Computed values

Compound & Symmetry & System & Method & Remark & Result & lab value \\
\hline
In2S3 & Cm & - & DFT-HSE06 & - & calculated width of the largest electronic gap close to EF 1.845 eV; calculated E_gap (HOMO-LUMO) 1.845 eV & In2S3 (I41/amd): band gap 2.12 eV (powder, optical characterisation) \\
ordered GeS0.125Se0.875 & Pm & - & rVV10 & - & calculated width of the largest electronic gap close to EF 0.915 eV; calculated E_gap (HOMO-LUMO) 0.915 eV & - \\
CdGeP2 chalcopyrite & - & - & DFT-HSE06 & - & calculated width of the largest electronic gap close to EF 1.673 eV; calculated E_gap (HOMO-LUMO) 1.673 eV & band gap 1.72 eV (chalcopyrite, 298 K, direct) \\
wurtzite GaN & P63mc & - & DFT-PBEsol & - & calculated width of the largest electronic gap close to EF 1.901 eV; calculated E_gap (HOMO-LUMO) 1.901 eV & band gap 3.4 eV (wurtzite, optical) \\
O1-NiO2 & P-3m1 & Pt substituting for Ni, 1 in 9 & B3PW91 & - & calculated width of the largest electronic gap close to EF 2.486 eV; calculated E_gap (HOMO-LUMO) 2.486 eV & - \\
In3GaAs4 & P3m1 & - & CAM-B3LYP & - & calculated width of the largest electronic gap close to EF 2.545 eV; calculated E_gap (HOMO-LUMO) 2.545 eV & In0.75Ga0.25As (alloy, F-43m): band gap 0.57 eV (12 K, band-to-band photoluminescence peak) \\
KCdN3O6 & R3 & neutral O_i defect, 33-atom cell & EV93 & - & calculated width of the largest electronic gap close to EF 2.264 eV; calculated E_gap (HOMO-LUMO) 2.264 eV & - \\
ordered Cd0.8Zn0.2Te & Cm & S_Te defect (site 3 of 5), 1 in 15 & TPSSh & - & calculated width of the largest electronic gap close to EF 1.546 eV; calculated E_gap (HOMO-LUMO) 1.546 eV & Cd0.8Zn0.2Te (alloy, F-43m): optical gap 1.57 eV (300 K, transmission cut-on energy, optical transmission) \\
RbCl3 & R-3m & - & DFT-HSE06 & - & calculated width of the largest electronic gap close to EF 4.024 eV; calculated E_gap (HOMO-LUMO) 4.024 eV & - \\
Ag2BiAlS4 & Pmn2_1 & P_S defect (site 1 of 3), 6.25% P & r2SCAN+D4 & - & calculated width of the largest electronic gap close to EF 1.087 eV; calculated E_gap (HOMO-LUMO) 0.000 eV & - \\
YBr3 & - & neutral V_Br defect in a sheet, 32-atom cell & DFT-PBEsol & doubtful: the cell's symmetry or starting geometry may have kept it from a lower structure & calculated width of the largest electronic gap close to EF 3.748 eV; calculated E_gap (HOMO-LUMO) 0.000 eV & - \\
ordered In0.375Ga0.125Al0.5N & Pm & neutral V_N defect (site 1 of 8), 32-atom cell & DFT-HSE06 & - & calculated width of the largest electronic gap close to EF 2.812 eV; calculated E_gap (HOMO-LUMO) 0.000 eV & - \\
Bi2Sb4Se3Te6 & P3m1 & - & r2SCANh & - & calculated width of the largest electronic gap close to EF 0.537 eV; calculated E_gap (HOMO-LUMO) 0.537 eV & - \\
MoF5 & C2/c & - & r2SCAN+rVV10 & - & calculated width of the largest electronic gap close to EF 3.166 eV; calculated E_gap (HOMO-LUMO) 0.345 eV & - \\
CaMgAsO4F & C2/c & P substituting for O (3-fold site), 12.5% P & GW (G₀W₀@r2SCAN) & doubtful & calculated width of the largest electronic gap close to EF 2.424 eV & - \\
Bi2S3O12 & C2/c & - & DFT-HSE06 & - & calculated width of the largest electronic gap close to EF 6.017 eV; calculated E_gap (HOMO-LUMO) 6.017 eV & - \\
β-Y2Si2O7 & C2/m & Pd substituting for Y, 1 in 6 & WC & - & calculated width of the largest electronic gap close to EF 2.758 eV; calculated E_gap (HOMO-LUMO) 0.627 eV & - \\
ordered Sc0.75In0.25N & Pmmn & Ti_Sc defect (site 2 of 3), 1 in 12 & DFT-r2SCAN & - & calculated width of the largest electronic gap close to EF 0.814 eV; calculated E_gap (HOMO-LUMO) 0.000 eV & - \\
Mg2SiO4 & P-3m1 & Zn_Mg defect (site 2 of 2), 1 in 12 & r2SCAN+D3(BJ)-ATM & - & calculated width of the largest electronic gap close to EF 5.114 eV; calculated E_gap (HOMO-LUMO) 5.114 eV & undoped Mg2SiO4 (forsterite, Pnma): band gap 7.8 eV \\
CsScCdCl6 & P312 & neutral Cd-on-Cl antisite, 27-atom cell & DFT-r2SCAN & - & calculated width of the largest electronic gap close to EF 1.719 eV; calculated E_gap (HOMO-LUMO) 0.842 eV & - \\
Na2PtTe2 & Cmc2_1 & As_Te defect (5-fold site), 1 in 12 & DFT-HSE06 & doubtful & calculated width of the largest electronic gap close to EF 0.608 eV & - \\
RuSbP & Pmn2_1 & neutral V_Ru defect, 24-atom cell & B1WC & - & calculated width of the largest electronic gap close to EF 0.472 eV; calculated E_gap (HOMO-LUMO) 0.472 eV & - \\
ordered Cd0.375Hg0.625Te & Cm & - & MGGAC & - & calculated width of the largest electronic gap close to EF 0.896 eV; calculated E_gap (HOMO-LUMO) 0.896 eV & - \\
CsK2InCl6 & R3 & neutral K_Cs defect, 40-atom cell & HSEsol & - & calculated width of the largest electronic gap close to EF 5.001 eV; calculated E_gap (HOMO-LUMO) 5.001 eV & - \\